Compound & Space group & System & Method & Remark & Result & expt. \\
\hline
triclinic InSe$_3$ & P1 & atomically thin sheet, 1L nanosheet & HISS & doubtful & E$_{vac}$ − E$_{CBM}$ 3.78 eV & - \\
(001)-oriented triclinic RhCa$_3$Sr surface & P$\bar{1}$ & film 7.0 angstroms in thickness & PBEsol & - & work function 2.63 eV & - \\
(100)-oriented tetragonal AuCs$_2$H$_5$ surface & I4mm & film 15.5 angstroms in thickness & HSEsol & - & E$_{vac}$ − E$_{CBM}$ 1.39 eV & - \\
(11$\bar{2}$0)-oriented trigonal SnCa$_2$Te$_3$ surface & P$\bar{3}$m1 & film 11.1 angstroms in thickness & PET-OMAD-S (machine-learned potential) & - & surface energy per unit area 0.55 J/m^2 & - \\
W3Ag2 & C2/m & (001) surface, 7.9 Å film & r2SCAN & doubtful: it includes the strain energy of another functional's geometry & surface energy per unit area 2.44 J/m^2 & - \\
1T-titanium ditelluride & - & substitutional Se impurity at the Te site (SeTe), 1/18 substitution & r2SCAN+D3(BJ) & - & density of states within about 0.4 eV of the Fermi energy 0.448 states/eV per atom & - \\
La2AsSb & P63/mmc & (11-20) surface, 4.4 Å film & r2SCAN & - & E$_{vac}$ − E$_{CBM}$ 2.89 eV & - \\
(001)-oriented monoclinic Sc$_3$Se$_2$S$_2$ surface & C2/m & film 12.8 angstroms in thickness & r2SCAN & - & mean NN distance 2.593 angstrom; film thickness t from the outermost nuclear positions 11.36 angstrom; minimum interatomic distance 2.498 angstrom & - \\
monoclinic TiS$_3$ (titanium trisulfide) & P2$_1$/m & - & TPSSh & - & computed largest energy gap near the Fermi level 0.855 eV; computed HOMO-LUMO gap 0.855 eV & band gap = 0.9 eV (77 K, photocurrent spectroscopy) \\
(100)-oriented tetragonal ReCs$_2$FBr$_5$ surface & I4mm & film 11.2 angstroms in thickness & r2SCAN+D3(BJ) & not the ground state & computed energy gap 1.44 eV & - \\
tetragonal TiBa$_2$Se$_4$ & I4/mmm & - & HSE06 & doubtful: it includes the strain energy of another functional's geometry & enthalpy of formation -1.83 eV per atom & - \\
tetragonal Cu$_4$ScP$_2$ & P4$_2$/mnm & neutral Sc vacancy defect (VSc), 28-site supercell & optPBE-vdW & - & density of states within about 0.4 eV of the Fermi energy 0.261 states/eV per atom & - \\